Experimentally, TiNi (austenite, Pm-3m) has a Young's modulus of 83 GPa (approximate value). Experimentally, TiNi (phase not stated) has a shear modulus of 27 GPa (parent (austenite) phase). r2SCAN gives base-centered orthorhombic (BCO) TiNi a G of 44 GPa and an E of 122 GPa.

r2SCAN predicts that HfTi3 in P63/mmc has a G of 53 GPa and an E of 137 GPa.

r2SCAN predicts that MgBe2Te3 in Cc has a G of 27 GPa and an E of 69 GPa.

r2SCAN predicts that Mn6GeSi in P-6m2 has a G of 70 GPa and an E of 169 GPa.

r2SCAN gives Ge1 Y1 Zn1 in No. 194 a G of 62 GPa and an E of 150 GPa.

r2SCAN gives Ta2CoSi2 in C2/m a G of 129 GPa and an E of 325 GPa.

In the lab, TaC (Fm-3m) shows a shear modulus of 216 GPa (room-temperature experiment of Brown et al. 1966) and a Young's modulus of 550 GPa. r2SCAN predicts that rock-salt TaC in Fm-3m has a G of 232 GPa and an E of 567 GPa.

r2SCAN predicts that Nb5 Sb4 in No. 87 has a G of 51 GPa and an E of 132 GPa.

r2SCAN gives N3 W2 in No. 8 a G of 197 GPa and an E of 481 GPa.

r2SCAN predicts that SrCd4Sn2 in Cmmm has a G of 13 GPa and an E of 35 GPa.

r2SCAN gives Re3Ge7 in Cmcm a G of 109 GPa and an E of 267 GPa.

r2SCAN gives Ge2 La1 Ru2 in No. 139 a G of 66 GPa and an E of 168 GPa.

r2SCAN predicts that Y4GeN3 in P63/mmc has a G of 91 GPa and an E of 223 GPa.

r2SCAN gives Cu3ScO6 in C2/m a G of 48 GPa and an E of 123 GPa.

r2SCAN gives Ba1 La1 Si2 in No. 63 a G of 33 GPa and an E of 79 GPa.

r2SCAN gives Al2 O7 Sb2 Sr1 in No. 155 a G of 27 GPa and an E of 72 GPa.